First-principles data

[r²SCAN] La2Ru2Zn in C2/c: atomic volume = 21.7 A^3/atom
[r2SCAN+rVV10] orthorhombic Bi2IrBa in Cmcm, no. 63: worst-axis ρ0λ = 59.7 ×10⁻¹⁶ Ω m²
[r2SCAN+rVV10] triclinic (C4H10N2)(C6H6O2) in P-1, no. 2: ΔHf = -0.23 eV per atom
[r²SCAN] MgPt6In in P4/mmm: mean atoms-in-molecules (AIM) basin volume for Mg = 4.9 Å3, mean atoms-in-molecules (AIM) basin volume for Pt = 18.0 Å3, mean atoms-in-molecules (AIM) basin volume for In = 12.7 Å3
[r²SCAN] monoclinic Pt5Co in C2/m, no. 12: 3d-projected electron count per Co site in the occupied bands = 7.6, DOS-weighted average of E − EF over occupied Co 3d states = -2.81 eV, 5d-projected electron count per Pt site in the occupied bands = 9.0, DOS-weighted average of E − EF over occupied Pt 5d states = -3.50 eV
[r²SCAN] orthorhombic Ni2Y4C5 in Pmm2, no. 25: DOS(EF) = 0.24 per eV per atom
[r²SCAN] tetragonal Ga3ZnNi4Ca2 in P-4m2, no. 115: ΔHf = -0.39 eV per atom
[r2SCAN+rVV10] triclinic C12H16Br2CuN4O2 in P-1, no. 2: 2p-projected electron count per N site in the occupied bands = 3.3, occupied N 2p band center relative to the valence band maximum = -4.79 eV, 1s-projected electron count per H site in the occupied bands = 0.7, occupied H 1s band center relative to the valence band maximum = -5.71 eV, 3d-projected electron count per Cu site in the occupied bands = 9.4, occupied Cu 3d band center relative to the valence band maximum = -2.31 eV
[r2SCAN + SOC] BaGaB4O8(OH)·H2O in C2/c: VB spin splitting = 0.00 meV, valence-band linear Rashba/Dresselhaus spin-splitting coefficient = 0.00 eV Å, conduction-band spin splitting = 0.00 meV, spin-splitting coefficient αCB = 0.00 eV Å
[r²SCAN] TbRhSn in P-62m: abs. cross section per particle volume (small sphere in water, 400–700 nm) = 12 μm²/μm³, abs. cross section per particle volume (small sphere in water, 700–1350 nm) = 5.9 μm²/μm³
[r²SCAN] hexagonal PbAgTb in P63mc, no. 186: ⟨ε2^inter⟩ (800–2500 nm) = 16
[r2SCAN+rVV10] triclinic C28H26N4O4 in P-1, no. 2: ΔE(VB1–VB2) = 0.03 eV
[r²SCAN] trigonal NaTlB2F8 in P-3, no. 147: 2p-projected electron count per F site in the occupied bands = 5.5, occupied F 2p band center relative to the valence band maximum = -2.94 eV
[r²SCAN] tetragonal MnRu2Ge in P4/mmm, no. 123: local magnetic moment on Ru = -0.12 μB, local magnetic moment on Mn = 3.37 μB [measured: MnRu2Ge (Fm-3m): ordered moment 3.8 μB (for Mn, neutron diffraction)]
[r2SCAN+U+rVV10] trigonal VKAsI6 in P312, no. 149: nearest-neighbour V–I distance = 2.85 angstrom, nearest-neighbour As–I distance = 2.87 angstrom, nearest-neighbour K–I distance = 3.42 angstrom
[r²SCAN] tetragonal GaInLa6 in P4/mmm, no. 123: magnitude of e²qQ/h at the Ga site = 2.32 MHz, highest-frequency Ga NQR line = 1.16 MHz